| formula | symmetry | measured | method | result |
|---|---|---|---|---|
| ScPdAgAu | I-4m2 | - | r²SCAN | DOS at the Fermi level 0.39 per eV per atom |
| tetragonal MnRh₂O₆ | P4₂/mnm, tetragonal | - | r2SCAN+U | color coordinate L* 64; a* value 3; CIE b* 1; C* 3 |
| monoclinic Tl₂CuUBr₈ | P2/m, monoclinic | - | r2SCAN+U | magnitude of the Cu spin magnetic moment with spin-orbit coupling 0.12 μ_B; magnitude of the U spin magnetic moment with spin-orbit coupling 1.29 μ_B |
| trigonal Sc₃Pd₄Al₂ | P3̄m1, trigonal | - | r²SCAN | unscreened Drude plasma energy 3.00 eV; smallest principal value of unscreened ħω_p 2.47 eV; energy of the lowest plasmon mode 12.88 eV; −ε1/ε2 at 633 nm 0.33; solar absorptance αs (opaque) 42 %; visible light transmission (VLT) through a 10 nm film 42 % |
| NaCaF3 | Pnma | - | HSE | calculated minimum direct energy gap 8.75 eV; calculated Eg (with SOC) 8.75 eV |
| ScTiSnC | P63mc | - | r²SCAN | ⟨V_Bader⟩(Sc) 10.8 Å^3; ⟨V_Bader⟩(Ti) 10.1 Å^3; ⟨V_Bader⟩(Sn) 28.9 Å^3; ⟨V_Bader⟩(C) 15.7 Å^3 |
| SrGa2P2 | P2/m | - | r²SCAN | DOS effective mass md* of the conduction band 0.60 m₀; effective density of states for electrons at T = 300 K 1.2e+19 cm⁻³; ΔE to next CB 0.17 eV; hole effective mass mp* 0.43 m₀; hole DOS effective mass 0.51 m₀; Nv at 300 K 9.2e+18 cm⁻³ |
| monoclinic Mn₄OF₈ | Cc, monoclinic | - | r2SCAN+U | me* 9.10 m₀ |
| triclinic Rb₂KCeCl₈ | P1̄, triclinic | - | r2SCAN+rVV10 | DOS effective mass md* of the conduction band 32 m₀; effective density of states for electrons at T = 300 K 4.6e+21 cm⁻³; splitting between the lowest CB and the next like-spin CB 0.15 eV; E_CBM(opposite spin) − E_CBM 0.00 eV; hole effective mass mp* 12 m₀; hole DOS effective mass 6.0 m₀ |
| C4H12FeN10S4 | P-1 | - | r2SCAN+rVV10 shifted to the HSE06 gap | static index of refraction (electronic only) 1.87; ion-clamped dielectric constant 3.51; n(589 nm) 1.92; Δn (long-wavelength limit) 0.191; birefringence at 589 nm 0.216; Abbe's number 29 |
| orthorhombic Hf₂TaRh₅ | Pbam, orthorhombic | - | r²SCAN | E_form -0.86 eV atom⁻¹ |
| monoclinic SrLaFe₂O₆ | P2₁/m, monoclinic | - | r2SCAN+U | minimum Fe–O interatomic distance 1.96 Å; minimum La–O interatomic distance 2.47 Å; minimum Sr–O interatomic distance 2.55 Å |
| TlZrF5 | P21/c | volume 15.10 Å³/atom (diffraction) | r²SCAN | atomic volume 15.0 A^3/atom |
| TiCl4·5H2O | C2/c | - | r2SCAN+rVV10 | energy above the hull (EAH) 0.0 meV per atom; cohesive energy per atom 3.71 eV atom⁻¹; mass density 1.96 g/cm³ |
| La2Pd4Ge3P | P-4m2 | - | r²SCAN | bulk modulus 117 GPa |
| tetragonal CaNi₄Ir₂ | I4/mmm, tetragonal | - | r²SCAN | ⟨V_Bader⟩(Ca) 11.5 Å^3; ⟨V_Bader⟩(Ni) 12.2 Å^3; ⟨V_Bader⟩(Ir) 18.0 Å^3 |